DFT results

InHg₂CuSe₄ (space group Cm, No. 8), (010) slab | r²SCAN | surface energy 0.24 J/m²
HfSnO4 (space group Cmmm) | derived from a search for surface states (r2SCAN) | share of the crystal's semilocal gap that the face keeps 65 %
Zr5Al3N (space group P63/mcm), pH: 7 | a Pourbaix diagram (r2SCAN, with tabulated energies of ions and oxides) | driving force to decompose in water at pH 7 and 1.23 V 8.07 eV per atom | share of its atoms other than O and H that dissolve or leave as gas at pH 7 and 1.23 V 11 % | volume of the solids with oxygen that it turns into at pH 7 and 1.23 V, over its own 1.9
Pt2PdSi (space group Cmcm) | r²SCAN | shear modulus 41 GPa | Young's modulus 117 GPa
ZnRuTm (space group Pnma, No. 62), (210) slab | r²SCAN | work function 3.97 eV
kesterite ZnAg₂SiS₄ | HSE06+D3 | magnetic moment 0.00 μB per atom
ZnPd₄ (space group R3̄m, No. 166) | r2SCAN+rVV10 | formation energy -0.21 eV per atom
Ni₃Sc (space group Pm3̄m, No. 221), (111) slab | r²SCAN | work function 4.13 eV
Sn₈Mn₁₁ (space group Pnma, No. 62), (001) slab | r²SCAN | work function 4.28 eV
AlHf₃B₈ (space group P6/mmm, No. 191) | r²SCAN | bulk modulus 242 GPa
Ni₂Ge₃O₈ (space group C2/m, No. 12) | HSE | calculated least direct gap 4.15 eV | calculated band gap with spin-orbit coupling 4.15 eV
Ir₃FeEr₂ (space group P6₃/mmc, No. 194) | r²SCAN (remark: 4f moments left out) | largest atomic moment 3.07 μB | magnetisation 0.00 T | size of the spin polarisation at Fermi level 0.00 % | lead of parallel spins over the best other order -65 meV per magnetic atom
YScO2 (space group R-3m) | r²SCAN | bulk modulus 123 GPa
ZnS (space group P6₃mc, No. 186), (112̄0) slab | band alignment in G0W0 (on r2SCAN's bands) | ionisation energy by G0W0 7.36 eV | electron affinity by G0W0 at the most stable face 3.64 eV; vs experiment: ZnS (cubic, F-43m): electron affinity 3.9 eV (298 K); ZnS (phase not stated): ionisation energy 7.5 eV
scheelite-type ZnSrF₄, (001) slab | r²SCAN | surface energy 0.54 J/m²
SnPb₃Te₄ (space group P4/mmm, No. 123) | r2SCAN+rVV10 | volume 33.6 Å³ per atom